{"formula": "GaNbC2", "sg": "P63mc", "xc": "HSE06@PBE", "calculated band-gap energy [eV]": 1.11}
{"formula": "GeO (germanium monoxide)", "case": "isolated sheet", "xc": "SCAN", "calculated band-gap energy [eV]": 3.01}
{"formula": "VFeSb", "sg": "F-43m, No. 216", "xc": "GW (G0W0 from PBE)", "calculated band-gap energy [eV]": 0.46}
{"formula": "MoN (molybdenum mononitride)", "sg": "P63/mmc, No. 194", "case": "(10-10) biaxial strain, ε = +1.6%", "xc": "DFT (PBEsol)", "calculated band-gap energy [eV]": 0.00, "measured": "unstrained MoN (hexagonal, ordered, P63mc): band gap = 0 eV (a metal, no gap)"}
{"formula": "YTaPt2", "sg": "Amm2", "xc": "SCAN", "calculated band-gap energy [eV]": 0.00}
{"formula": "Pb4SnTe5", "sg": "C2/m, No. 12", "case": "under biaxial strain of +1% in the (100) plane, other dimensions fixed", "xc": "DFT (PBEsol)", "calculated band-gap energy [eV]": 0.43, "measured": "Pb0.8Sn0.2Te (alloy, Fm-3m): band gap = 0.21 eV (300 K, p-type, near-surface region, from extrapolation of capacitance curve, electrolyte capacitance-voltage)"}
{"formula": "CoMnCS", "sg": "Pmn21", "xc": "HSEsol", "calculated band-gap energy [eV]": 0.00}
{"formula": "MgZnO2", "sg": "P-6m2, No. 187", "xc": "HSE06@PBE", "calculated band-gap energy [eV]": 3.00, "measured": "Mg0.5Zn0.5O (alloy): band gap = 4.5 eV (film)"}
{"formula": "PtNi3", "sg": "Cmmm, No. 65", "xc": "DFT (PBEsol)", "calculated band-gap energy [eV]": 0.00}
{"formula": "GaN (gallium nitride)", "sg": "P63/mmc, No. 194", "xc": "GW (G0W0 from PBE)", "calculated band-gap energy [eV]": 2.40, "measured": "GaN (2H, P63mc): band gap = 3.39 eV (300 K)"}
{"formula": "PbTiO2S", "sg": "P4/mmm, No. 123", "case": "same cell size and shape as CaTiO2S", "xc": "DFT (r2SCAN)", "remark": "doubtful: the gap is so narrow that the bands may be crossed or inverted", "calculated band-gap energy [eV]": 0.11}
{"formula": "InGa5N6", "sg": "Cm, No. 8", "case": "same cell size and shape as InAl5N6", "xc": "DFT (r2SCAN)", "calculated band-gap energy [eV]": 2.07}
{"formula": "WMoTe4", "case": "isolated sheet", "xc": "HSE03", "calculated band-gap energy [eV]": 1.50}
{"formula": "Se (selenium)", "sg": "P3121, No. 152", "case": "(0001) biaxial strain, ε = -1.6%", "xc": "DFT (LDA)", "calculated band-gap energy [eV]": 0.22, "measured": "unstrained Se (hexagonal selenium, P3121): band gap = 1.8 eV (quoted experimental value)"}
{"formula": "NaBiZr2O6", "sg": "R3, No. 146", "case": "under biaxial strain of +2% in the (10-10) plane, other dimensions fixed", "xc": "DFT (PBEsol)", "calculated band-gap energy [eV]": 3.40}
{"formula": "PbTiSe3", "sg": "R3m", "xc": "rev-vdW-DF2", "calculated band-gap energy [eV]": 0.00}
{"formula": "PtIrGeSi", "sg": "Pm, No. 6", "case": "same cell size and shape as PtNiGeSi", "xc": "DFT (r2SCAN)", "calculated band-gap energy [eV]": 0.00}
{"formula": "WTa5Cr2N8", "sg": "C2/m, No. 12", "xc": "hybrid DFT (HSE06)", "calculated band-gap energy [eV]": 0.00}
{"formula": "Ge5Si11", "sg": "Pm, No. 6", "case": "(010) biaxial strain, ε = +1%", "xc": "DFT (r2SCAN)", "calculated band-gap energy [eV]": 0.36}
{"formula": "LiMgN (lithium magnesium nitride)", "sg": "Pnma, No. 62", "case": "(100) biaxial strain, ε = -3%", "xc": "PBE0@PBE", "calculated band-gap energy [eV]": 4.03, "measured": "unstrained LiMgN (alloy, Fm-3m): band gap = 3.2 eV (photoacoustic spectroscopy)"}
{"formula": "cubic boron nitride", "case": "under an applied pressure of 3 GPa", "xc": "GW (G0W0 from LDA)", "calculated band-gap energy [eV]": 6.32, "measured": "BN (cubic, F-43m) at ambient pressure: band gap = 6.4 eV"}
{"formula": "NbW", "sg": "P21/m", "xc": "TPSS", "calculated band-gap energy [eV]": 0.00}
{"formula": "AlB3N4", "sg": "Pmm2, No. 25", "case": "under an applied pressure of 0.5 GPa", "xc": "GFN1-xTB (tight binding)", "remark": "doubtful: it relaxed to a cell whose proportions differ from the given one's by over 8%", "calculated band-gap energy [eV]": 0.82}
{"formula": "In2Ga6Se5S3", "sg": "P3m1, No. 156", "xc": "PBEsol+D3(BJ)", "calculated band-gap energy [eV]": 0.67}
{"formula": "ZrSe2", "sg": "P21/c", "xc": "HSE06@PBE", "calculated band-gap energy [eV]": 1.14, "measured": "ZrSe2 (P-3m1): band gap = 1.2 eV"}
{"formula": "ScNi6AsP3", "sg": "P-6m2, No. 187", "case": "+2.4% [0001] uniaxial strain, lateral dimensions fixed", "xc": "WC", "calculated band-gap energy [eV]": 0.00}
{"formula": "Li2TiMoO6", "sg": "Pmm2, No. 25", "xc": "DFT (PBE)", "calculated band-gap energy [eV]": 1.22}
{"formula": "NaPO3 (sodium metaphosphate)", "sg": "R3m, No. 160", "case": "same cell size and shape as AgPO3", "xc": "DFT (LDA)", "calculated band-gap energy [eV]": 2.56}
{"formula": "MoVN2", "sg": "P4/mmm", "case": "on the lattice of ZrVN2", "xc": "DFT (PBEsol)", "calculated band-gap energy [eV]": 0.00}
{"formula": "Ba2ZrTiO6", "sg": "P4/mmm", "case": "at 8 GPa", "xc": "DFT (PBE)", "calculated band-gap energy [eV]": 1.87, "measured": "Ba2ZrTiO6 (alloy, Pm-3m) at ambient pressure: band gap = 3.3 eV (diffuse reflectance)"}
{"formula": "cubic perovskite calcium hafnate", "xc": "DFT (r2SCAN)", "calculated band-gap energy [eV]": 4.30}
{"formula": "Sc2NbVGa4Sb4", "sg": "C222", "xc": "PW91", "calculated band-gap energy [eV]": 0.00}